DFT results

LDA gives VS2 [P63/mmc] (on the lattice of NbS2) a net magnetization of 0.22 Bohr magnetons per atom.
vdW-DF2 predicts that NiAg7 [Fm-3m] has a calculated bandgap energy of 0.00 eV.
PET-OMat-S (machine-learned potential) gives Zr3Pd2Si4 [C2/m] an E_f of -0.84 eV atom⁻¹.
r²SCAN gives CuNiV2O7 [C2] a net magnetization of 0.00 Bohr magnetons per atom.
HSE predicts that CaFe2Si2 [I4/mmm] has an electronic density of states near the Fermi level (within about 0.2 eV) of 0.372 states/eV per atom, a spin polarisation near the Fermi level of -32.94 % and a highest spin magnetic moment among all atomic sites of 1.491 Bohr magnetons.
PBE0 gives WCl3Br [C2/m] (at p = 1 GPa) a calculated lowest direct bandgap of 1.971 eV.
HISS+SOC predicts that LiZr4TiGe4 [P4/m] has an electronic density of states near the Fermi level (within about 0.2 eV) of 0.266 states/eV per atom.
HSE predicts that InAl2As3 [Cc] has an average volume per atom of 24.5 Å3/atom.
PBEsol+SOC predicts that Mn2Co4AlGe [P4/mmm] has an electronic density of states near the Fermi level (within about 0.2 eV) of 0.398 states/eV per atom, a highest spin magnetic moment among all atomic sites of 2.805 Bohr magnetons and a largest magnitude of the atomic orbital moment μL of 0.022 Bohr magnetons.
B3LYP gives carbon disulfide [Pnma] a calculated bandgap energy of 4.49 eV.
SevenNet-0 (machine-learned potential) gives cesium silver bismuth chloride double perovskite [Fm-3m] (-2.25% (001) biaxial strain) an average volume per atom of 32.5 Å3/atom. As measured, unstrained Cs2AgBiCl6 (Fm-3m) has a volume of 31.43 Å³/atom (293 K, diffraction).
r²SCAN gives Pt4SiGe3 [Pm] (+2% (100) biaxial strain) a maximum first-shell bond length around platinum of 3.144 Å and a lattice strain perpendicular to the (100) planes of -2.076 %.
r²SCAN predicts that H4FeNBr3 [P63] has an average volume per atom of 17.0 Å3/atom.
LDA gives Mn2RuAuSb2 [P-4m2] (+3% uniaxial strain parallel to [110]) an electronic density of states near the Fermi level (within about 0.2 eV) of 0.476 states/eV per atom, a spin polarisation near the Fermi level of 71.31 %, a highest spin magnetic moment among all atomic sites of 3.417 Bohr magnetons, a ΔE vs. the undeformed cell of 3.466 meV/atom and a longitudinal stress in uniaxial tension (+) or compression (−) of 1.919 GPa.
LDA gives CoCuO4 [I41md] (on the lattice of IrCuO4) a net magnetization of 0.39 Bohr magnetons per atom.
r²SCAN gives CoSnF6 [I4/m] (spins ferromagnetic) an average volume per atom of 15.0 Å3/atom. Measurements on CoSnF6 (R-3) find a volume of 13.65 Å³/atom (diffraction).
GGA-PBEsol gives ScPt2Ge [Cmcm] an electronic density of states near the Fermi level (within about 0.2 eV) of 0.284 states/eV per atom.
rev-vdW-DF2 gives Sn3Pb3Se2Te4 [Cm] an average volume per atom of 31.7 Å3/atom.
LDA gives ZrCo5 [P6/mmm] (remark: doubtful: it includes the strain energy of another functional's geometry) an E_f of -0.14 eV atom⁻¹.
HSE predicts that La4Ni3PtO10 [P-1] has a highest spin magnetic moment among all atomic sites of 1.717 Bohr magnetons.
r²SCAN gives Co2Au2CuSb [P-6m2] (remark: doubtful: it includes the strain energy of another functional's geometry) an E_f of 0.32 eV atom⁻¹.
HSE gives CsInSe2 [C2/c] a me* of 0.28 mₑ.
r²SCAN gives In2Al2P3Sb [Cm] an E_f of -0.43 eV atom⁻¹.
HSE06+D3 gives carbon dioxide [P42/mnm] an elastic modulus C33 of 11.15 GPa, an elastic modulus C44 of 6.39 GPa and a ν (Hill average) of 0.306. When CO2 (Pa-3) is measured, the Poisson's ratio is 0.26 (80 K).